Within DFT (LDA), MoTaS4 [P-6m2, No. 187] (-1% [0001] uniaxial strain) is found to have a calculated band gap of 0.0 eV. Within DFT-r2SCAN, Na6CrS4 [P6_3mc, No. 186] (spin polarisation off) is found to have a ΔE vs. ferromagnetic start of 2211 meV per Cr atom. Within SG4, Ag2Cu2Al [Imm2] (-1% uniaxial strain along [100]) is found to have a D(E) averaged from about 0.2 eV below to about 0.2 eV above E_F of 0.273 states/eV per atom. Within r²SCAN+D3(BJ), C6H8N10O10 [P-1, No. 2] ((001) in-plane biaxial strain of +0.5%) is found to have an atomic volume of 10 Å^3/atom. When unstrained C6H8N10O10 (P-1) is measured, the volume is 10.11 Å³/atom (173 K, diffraction). Within rev-vdW-DF2, Ni3Te4 [R-3m, No. 166] (lattice parameters set to Ni3Se4 values) is found to have a D(E) averaged from about 0.2 eV below to about 0.2 eV above E_F of 0.466 states/eV per atom. Within TPSS, LaTlSeTe [R3m, No. 160] is found to have a m_h* (harmonic average over directions) of 0.317 m_0. Within PBEsol+SOC, MgHf2C [R3m, No. 160] is found to have a calculated band gap of 0.0 eV. Within LAK, CoV [Pm-3m, No. 221] (+1% [110] uniaxial strain) is found to have an atomic volume of 13 Å^3/atom.